DFT results

[r2SCAN+rVV10] NaLaIn2Cl6 (#146): cell volume per atom = 30.4 A^3/atom
[DFT (r2SCAN)] SrNbF7 (#11): cell volume per atom = 13.1 A^3/atom
[DFT (r2SCAN)] Mg2CdSc6In3 (#12), +2.4% biaxial strain parallel to (100): cell volume per atom = 22.8 A^3/atom
[DFT (PBEsol)] TaMoCo6 (P4/mmm): cell volume per atom = 11.3 A^3/atom
[r2SCAN+rVV10] TiSTe (#164), -1.5% biaxial strain parallel to (0001): cell volume per atom = 22.4 A^3/atom
[r2SCAN+D3(BJ)-ATM] TaNbRu3 (Cmcm): cell volume per atom = 15.5 A^3/atom
[DFT (r2SCAN)] Hf2NbInC (#123): cell volume per atom = 17.7 A^3/atom
[hybrid DFT (HSE06)] TiRh (Cmcm): cell volume per atom = 14.6 A^3/atom [lab value: TiRh (P4/mmm): volume 14.60 Å³/atom (diffraction)]
[DFT (LDA)] GaAlP2 (Pmm2): cell volume per atom = 20.1 A^3/atom
[PET-OMat-S (machine-learned potential)] NbWSiP (#44): cell volume per atom = 15.7 A^3/atom
[r2SCAN+rVV10] CdI2-type SiS2 (#164), +1.5% strain applied along the [11-20] axis: cell volume per atom = 18.4 A^3/atom [lab value: unstrained SiS2 (I-42d): volume 21.34 Å³/atom (diffraction)]
[hybrid DFT (HSE06)] TaMn4Ru (F-43m): cell volume per atom = 12.0 A^3/atom
[DFT (PBEsol)] ScInN2 (#166), 10 GPa: cell volume per atom = 11.3 A^3/atom
[DFT (r2SCAN)] LiBiTi2O6 (#99): cell volume per atom = 12.7 A^3/atom
[SevenNet-l3i5 (machine-learned potential)] ScTaB2 (#38): cell volume per atom = 12.3 A^3/atom
[PET-OMat-S (machine-learned potential)] TiRhAs (#216): cell volume per atom = 17.1 A^3/atom [lab value: TiRhAs (Pnma): volume 14.88 Å³/atom (diffraction)]
[GFN1-xTB (tight binding)] zinc-blende AlP (F-43m): cell volume per atom = 21.5 A^3/atom
[SevenNet-l3i5 (machine-learned potential)] HfZrInGa (#99) (remark: doubtful: it relaxed to a cell whose proportions differ from the given one's by over 8%): cell volume per atom = 20.2 A^3/atom
[DFT (r2SCAN)] FeMn3Al4 (#123): cell volume per atom = 13.0 A^3/atom
[DFT (r2SCAN)] cubic Zr3N4, -2% biaxial strain parallel to (001): cell volume per atom = 10.8 A^3/atom [lab value: unstrained Zr3N4 (I-43d): volume 10.94 Å³/atom (diffraction)]
[DFT (LDA)] TiIr7 (#225): cell volume per atom = 13.8 A^3/atom
[r2SCAN-L] ReNi2 (#63): cell volume per atom = 12.0 A^3/atom
[DFT (PBEsol)] GaB4As3PSb (#1), -2.4% strain applied along the [100] axis: cell volume per atom = 15.3 A^3/atom
[DFT (r2SCAN)] BiNbO4 (#88): cell volume per atom = 13.4 A^3/atom [lab value: BiNbO4 (P-1): volume 13.55 Å³/atom (diffraction)]